Calculated properties

1. CuAgB2Se4 [I-4], +0.5% biaxial strain in the (001) plane: HSE06 theoretical E_g 2.64 eV
2. PtSn4 [Ccce], +2.25% shear strain between [010] and [001]: TM theoretical E_g 0.00 eV; vs observed: unstrained PtSn4 (orthorhombic PtSn4 type, Ccce): band gap 0 eV (metallic, no gap)
3. Ru4Rh2NiAl7 [C2/m]: HSE06 theoretical E_g 0.00 eV
4. VNi7 [Fm-3m], +3% biaxial strain in the (001) plane, other dimensions held: PBEsol theoretical E_g 0.00 eV
5. AlGaTeSSe [Pc], +1.12% shear strain between [100] and [010]: HSE06 theoretical E_g 2.79 eV
6. Cd8S3Se4Te [P4/mmm]: HSE06 theoretical E_g 0.00 eV
7. Sr2ZrPt3Sb4 [P-4m2]: HSE12s+SOC theoretical E_g 0.00 eV
8. KNaTa2O6 [Amm2], at 7.5 GPa: PBEsol theoretical E_g 2.22 eV
9. Ru5Ir [Amm2], on the lattice of Fe5Ir: r2SCAN theoretical E_g 0.00 eV
10. Nb4Mn [I4/m], on the lattice of V4Mn: HSE06 theoretical E_g 0.00 eV
11. La2Pd [R-3m]: HSE06 theoretical E_g 0.00 eV
12. Zr3GaN [Cmcm]: AM05 theoretical E_g 0.00 eV
13. Zr2Pt6B [Fm-3m]: AM05 theoretical E_g 0.00 eV
14. dimorphite (As4S3), at 1 GPa: PBE0 theoretical E_g 3.32 eV
15. Ti5CoZn4 [P4/mmm]: r2SCAN theoretical E_g 0.00 eV
16. Rb2TlPO4 [Imm2]: HSE06 theoretical E_g 5.08 eV
17. Sn5SeTe4 [R-3m]: HSE06 theoretical E_g 0.00 eV
18. C12H12P2S2 [P-1], at 3 GPa: LDA theoretical E_g 1.47 eV
19. Rh6PdCu [C2/m], -0.75% biaxial strain in the (001) plane: HISS theoretical E_g 0.00 eV
20. Y2MnRu2 [Immm]: r²SCAN+rVV10 theoretical E_g 0.00 eV
21. C2H6Hg2O6Se2 [C2/c], at 6 GPa: TASK theoretical E_g 2.99 eV
22. CrAsSe [Pca21], spins up-up-down-down: M06-SX theoretical E_g 1.86 eV
23. Ta2Nb3Hg [Cmmm]: PBEsol+DMFT theoretical E_g 0.00 eV
24. willemite-II Si3N4 [I-43d], +1.5% biaxial strain in the (001) plane: PBE0@PBE theoretical E_g 6.07 eV; vs observed: unstrained Si3N4 (amorphous): band gap 5.0 eV (stoichiometric)
25. Ti4InN2S [P-6m2], +2.4% biaxial strain in the (11-20) plane: HSEsol theoretical E_g 0.00 eV
26. CsFeI3 [P63/mmc], spins ferromagnetic: HSE06 theoretical E_g 3.03 eV
27. PdNi2InSb [P3m1]: LDA (VWN) theoretical E_g 0.00 eV
28. C2H18HgN2O12S2 [P-1], at 1 GPa: evGW0@r²SCAN theoretical E_g 6.86 eV
29. Cd3MgS2Se2 [Cmmm], +0.5% uniaxial strain along [010]: SCAN (remark: doubtful: the gap is so narrow that the bands may be crossed or inverted) theoretical E_g 0.02 eV
30. CoSn4 [P4/nbm], +1% biaxial strain in the (001) plane, other dimensions held: PBEsol+DMFT theoretical E_g 0.00 eV
31. SrTa4O11 [P6322], at 4 GPa: HSE06 theoretical E_g 5.14 eV
32. NaGaGeO4 [I-4]: PBEsol+D3(BJ) (remark: doubtful: it relaxed to a cell whose proportions differ from the given one's by over 8%) theoretical E_g 3.27 eV